crystal & symmetry & system & experimental value & method & calculated smallest direct gap [eV] \\
\hline
α-Ga2O3 & R-3c & (10-11) surface, 4.2 Å film & bulk Ga2O3 (corundum, R-3c): smallest direct gap = 5.32 eV & HSE06@PBE & 3.943 \\
(11-20)-oriented ordered PbS0.5Se0.5 surface & R-3m, #166 & 8.6 Å thin film & bulk PbS0.5Se0.5 (alloy, Fm-3m): band gap = 0.33 eV (300 K) & HSE03 & 1.772 \\
(001)-oriented cesium iodide surface & Fm-3m, #225 & 15.3 Å thin film & CsI (Pm-3m): band gap = 6.0 eV (approximate, undoped) & DFT-PBE & 3.837 \\
(010)-oriented CdZn2SSe2 surface & Cm, #8 & 8.1 Å thin film & - & HSE06@PBE & 2.673 \\
wurtzite ZnS & P63mc & - & band gap = 3.91 eV (2H, 2 K, gap at Gamma) & DFT-PBE & 2.482 \\
AuLiTe4 & P2/c & (010) surface, 4.4 Å film & - & DFT-PBE & 1.060 \\
CsO3Cl & Pmn21 & (100) surface, 9.8 Å film & - & HSE06@PBE & 6.713 \\
BiSb3Se2Te4 & Pm, #6 & 2D slab, 1L nanosheet & - & HSE06@PBE & 1.284 \\